Calculated properties

We ran SCAN on intermetallic Y2AuMg (No. 225) ((111) plane strained biaxially by +2%) and found that its electronic DOS in a window of about ±0.2 eV centered on the Fermi energy is 0.687 states/eV per atom and its ⟨v_F⟩ is 4.182 10⁵ m/s. We ran DFT-HSE06 on Y3ScO6 (yttrium scandium oxide) (No. 146) and found that its calculated min. direct gap is 6.317 eV. When CaBi2ZrO6 (calcium bismuth zirconium oxide) (No. 146) is calculated with SevenNet-0 (machine-learned potential), the modulus of rigidity (Hill average) is 26.22 GPa, the modulus of elasticity (Hill average) is 69.85 GPa, the c11 is 130.4 GPa, the c12 is 79.51 GPa, the c13 is 37.68 GPa and the c33 is 85.84 GPa. When chalcopyrite CdSiAs2 (I-42d) (-2.25% biaxial strain in the (100) plane) is calculated with TASK, the calculated energy gap is 1.85 eV. When unstrained CdSiAs2 (chalcopyrite, I-42d) is measured, the band gap is 1.55 eV. When La2PO2 (I4/mmm) is calculated with PET-OMat-S (machine-learned potential), the B_0 is 64 GPa. We ran DFT-r2SCAN on NbMnSb (niobium manganese antimonide) (No. 129) and found that its ρ_calc is 8.575 g cm⁻³, its avg. NN distance r_NN is 2.625 Å, its lattice parameter along the a axis is 4.115 Å, its c lattice constant is 6.165 Å and its ⟨d⟩ from the Nb site to its 4 NNs is 2.610 Å. We ran DFT-r2SCAN on Sr3NiPtO6 (strontium nickel platinum oxide) (No. 167) and found that its magnetic moment per atom is 0.18 μ_B/atom. We ran DFT-r2SCAN on ordered Sn0.25Ge0.75 (No. 160) (at 1 GPa) and found that its volume per atom is 25.4 Å³/atom. When MnP-type rhodium monogermanide is calculated with AM05, the ΔE_f is -0.59 eV/atom. Experiment gives it a formation enthalpy of -110 kJ/mol (by direct synthesis calorimetry). When magnesium monosulfide (MgS) (No. 216) is calculated with PET-OMAD-S (machine-learned potential), the volume per atom is 22.5 Å³/atom. Measurements on MgS (Fm-3m) find a volume of 17.61 Å³/atom (diffraction). We ran DFT-r2SCAN on SrAg2GeS2Se2 (No. 1) (56% unlike-species pairs, P1 ordering) and found that its volume per atom is 24.2 Å³/atom. When MgBeZn2O4 (magnesium beryllium zinc oxide) (No. 121) is calculated with MACE-MPA-0 (machine-learned potential), the volume per atom is 10.8 Å³/atom. We ran DFT-HSE06 on CrInTe4 (P2/m) (-4.5% uniaxial strain along [010]) (remark: doubtful: it relaxed to a cell whose proportions differ from the given one's by over 8%) and found that its volume per atom is 29.2 Å³/atom. When intermetallic Ni3Pd2Al (No. 12) is calculated with DFT-PBEsol, the lowest optical phonon frequency at Γ (imaginary shown as negative) is 110.6 cm^-1. We ran r2SCAN+D3(BJ) on ordered K0.5Na0.5Zn0.5Cd0.5Sb0.5P0.5 (No. 156) (remark: doubtful: it includes the strain energy of another functional's geometry) and found that its ΔE_f is -0.45 eV/atom. We ran DFT-PBEsol on intermetallic Ru3Ni5 (No. 65) and found that its electronic DOS in a window of about ±0.2 eV centered on the Fermi energy is 1.584 states/eV per atom. When MoPO5 (No. 15) (at 4 GPa) is calculated with DFT-r2SCAN, the volume per atom is 11.6 Å³/atom. In the lab, MoPO5 (Cc) at ambient pressure shows a volume of 12.23 Å³/atom (300 K, diffraction). We ran GFN1-xTB (tight binding) on GeSn11 (No. 157) and found that its modulus of rigidity (Hill average) is 19.81 GPa, its modulus of elasticity (Hill average) is 53.51 GPa, its c11 is 87.54 GPa, its c12 is 47.42 GPa, its c13 is 42.90 GPa and its c33 is 95.42 GPa. When Te2O3F2 (No. 2) (uniaxially strained by +2.4% along [100]) is calculated with r2SCAN+D3(BJ), the median ħω of optical transitions is 7.401 eV, the total energy per atom referenced to zero strain is 0.537 meV/atom and the applied uniaxial stress (σ > 0 for tension) is 0.741 GPa. We ran BEEF-vdW on In4B2As5Sb (No. 156) and found that its ΔE_f is 0.23 eV/atom. We ran DFT-PBEsol on Li2NbVS4 (lithium niobium vanadium sulfide) (No. 187) and found that its volume per atom is 14.7 Å³/atom. When intermetallic Mo2Cu3 (No. 129) is calculated with DFT-PBEsol, the ρ_calc is 9.794 g cm⁻³, the avg. NN distance r_NN is 2.549 Å, the lattice parameter along the a axis is 2.602 Å, the c lattice constant is 19.16 Å and the ⟨d⟩ from the Mo site to its 12 NNs is 2.700 Å. When C10H7F2N3O (No. 2) (at 0.5 GPa) is calculated with rVV10 (remark: doubtful), the hole effective mass m_h* harmonically averaged over directions is 2.080 mₑ. We ran HSE06+D3(BJ) on antimony arsenide (SbAs) (No. 51) (33% unlike-species pairs, Pmma ordering) (remark: doubtful: it includes the strain energy of another functional's geometry) and found that its total energy with respect to the Imm2-ordered phase is 93.61 meV/atom.